First-principles data

monoclinic Mg1 Mn1 S2 [Cm], (010)-oriented surface, 3.6 Å thin film by GGA-PBE (remark: not the ground state) -> calculated energy band gap 0.42 eV
orthorhombic ordered Zr0.5Ti0.5Si [Pmc2_1] by SevenNet-0 (machine-learned potential) -> lowest optical-branch frequency at the BZ center (negative for an imaginary mode) 111.9 cm^-1
trigonal ordered ZnS0.5Se0.5 [P3m1], neutral S on the Zn site (site 5 of 6), 36-atom cell, chemical potentials of the pure elements by PET-OMAD-S (machine-learned potential) -> defect formation energy 3.64 eV
monoclinic ordered Si2.5Ge1.5C [Cm], (010)-oriented surface, 7.1 Å thin film by r2SCAN meta-GGA -> IP 5.05 eV
titanium disilicide, film with its surfaces parallel to the (001) planes, ca. 9 Å thick by DFT-LDA -> vacuum work function 3.95 eV
α-cristobalite silicon(IV) oxide [P4_12_12], (101)-oriented surface, 8.0 Å thin film by GGA-PBE -> IP 8.57 eV [experiment: SiO2 (amorphous): ionisation energy 9.4 eV]
hexagonal ferrous selenide [P6_3/mmc] by GGA-PBE -> volume 16.1 Å³ per atom [experiment: volume 17.02 Å³/atom (diffraction)]
Fe1 Pt1, film with its surfaces parallel to the (110) planes, about 8 Å thick, with ruthenium in place of the outermost iron by GGA-PBEsol -> vacuum work function 5.31 eV